Simulation summary

We ran r²SCAN on GeZrO<sub>3</sub> (space group No. 221) and found that its volume is 13.9 Å^3/atom.

When the lanthanum iron aluminum oxide La<sub>2</sub>FeAlO<sub>6</sub> (space group No. 123) is calculated with GGA-PBE, the volume is 11.3 Å^3/atom.

We ran MACE-MPA-0 (machine-learned potential) on TlGaSe2 (space group I222) and found that its volume is 27.6 Å^3/atom. In the lab, TlGaSe2 (I4/mcm) shows a volume of 26.01 Å³/atom (diffraction).

When Si<sub>3</sub>GeSn<sub>2</sub> (space group No. 44) (under biaxial strain of -2% in the (001) plane) is calculated with GFN1-xTB (tight binding), the volume is 25.1 Å^3/atom.